Simulation summary

Formula	Space group	System	Theory	Remark	Result	experiment
ordered Ga0.4Al0.2In0.4Sb	R3m	-	MACE-MPA-0 (machine-learned potential)	-	G_VRH 21.54 GPa; VRH Young's modulus 55.83 GPa; C11 79.43 GPa; C12 30.10 GPa; C13 25.61 GPa; C33 88.33 GPa	-
Mg6La4CuAg	Fmm2	-	PBEsol	without LO-TO splitting	highest optical phonon frequency at Γ 262 1/cm	-
silver cesium aluminum fluoride AgCs2AlF6	Fm-3m	-	PBEsol	-	volume 16 Å^3/atom	-
iridium platinum nickel silicide IrPtNi2Si2	P4mm	-	vdW-DF3-opt2	-	density of states within about 0.2 eV of the Fermi energy 0.400 states/eV per atom	-
ordered BaS0.5Te0.5	R3m	-	PBEsol	-	frequency of the lowest Γ-point optical mode (negative values denote imaginary frequencies) 17.20 1/cm	-
Pb3HgSe3Te	R3m	-	PET-OMAD-S (machine-learned potential)	-	volume 30 Å^3/atom	-
RbLiZnF6	P312	on the lattice of RbLiHgF6	HISS	doubtful: the run may have ended in a false, metastable or unconverged electronic or spin state; without LO-TO splitting	highest optical phonon frequency at Γ 774 1/cm	-
yttrium tin selenide Y2SnSe4	C2/m	-	PBEsol	without LO-TO splitting	highest optical phonon frequency at Γ 207 1/cm	-
zirconium tungsten titanium nitride ZrWTiN2	Cc	-	MACE-MPA-0 (machine-learned potential)	-	formation energy -1.1 eV per atom	-
Al7PSb6	I-4m2	-	HSE06	-	conduction-band effective mass 0.27 m_e	-
CdZn3O4	R3m	-	TASK	-	conduction-band effective mass 0.22 m_e	-
NbRh2Pd intermetallic	P4/mmm	-	PET-OMAD-S (machine-learned potential)	-	G_VRH 126.4 GPa; VRH Young's modulus 323.0 GPa; C11 366.7 GPa; C12 178.5 GPa; C13 178.7 GPa; C33 380.6 GPa	-
B2NP	P-4m2	-	GFN1-xTB (tight binding)	-	B0 235 GPa	-
ZrWIr6	P-6m2	-	r2SCAN	-	theoretical band gap Eg 0.0 eV	-
Si7C	P-4m2	-	PBEsol	-	volume 17 Å^3/atom	-
Ti2S	P63/mmc	-	mBEEF	-	volume 16 Å^3/atom	Ti2S (Pnnm): volume 14.72 Å³/atom (diffraction)
MgGa2Se4 (magnesium gallium selenide)	I-4	-	r2SCAN	-	Debye temperature (elastic) 245.1 K	-
Zr2Co intermetallic	I4/mmm	-	HSE06	-	B0 111 GPa	Zr2Co (tetragonal CuAl2-type, I4/mcm): bulk modulus 100 GPa (303 K, high-pressure synchrotron XRD)
ordered MgInBr2.5Cl0.5	I4/mmm	-	r2SCAN	-	mass density 4.130 g/cm^3; ⟨dNN⟩ 2.798 Å; a 7.514 Å; unit-cell parameter c 10.16 Å; average distance from Cl to its 2 nearest neighbors 2.458 Å; average distance from Br to its 2 nearest neighbors 2.650 Å	-
Ti3Ru intermetallic	Immm	-	sX-LDA	-	density of states within about 0.2 eV of the Fermi energy 0.847 states/eV per atom; avg. Fermi velocity vF 3.228 10⁵ m/s	-
GePb2	P3m1	-	r2SCAN+SOC	-	formation energy 0.2 eV per atom	-
Mg3CdTe2S2	Cmm2	-	WC	doubtful: it includes the strain energy of another functional's geometry	E_mix (ref. Mg3CdTe4 and Mg3CdS4, both P-43m) 42.16 meV/atom	-
W5Ag intermetallic	Cmmm	+2% biaxial strain parallel to (001)	HSE06	-	volume 16 Å^3/atom	-
BaSr	Cmmm	-	r2SCAN	-	volume 60 Å^3/atom	-